When hexagonal InGaO3 in #194 (pressurized to 3 GPa) is calculated with optPBE-vdW, the volume is 12 Å³ per atom. Experiment gives InGaO3 (P63/mmc) at ambient pressure a volume of 11.42 Å³/atom (diffraction).
We ran MACE-MPA-0 (machine-learned potential) on the scandium indium oxide ScInO3 in #194 and found that its volume is 13 Å³ per atom.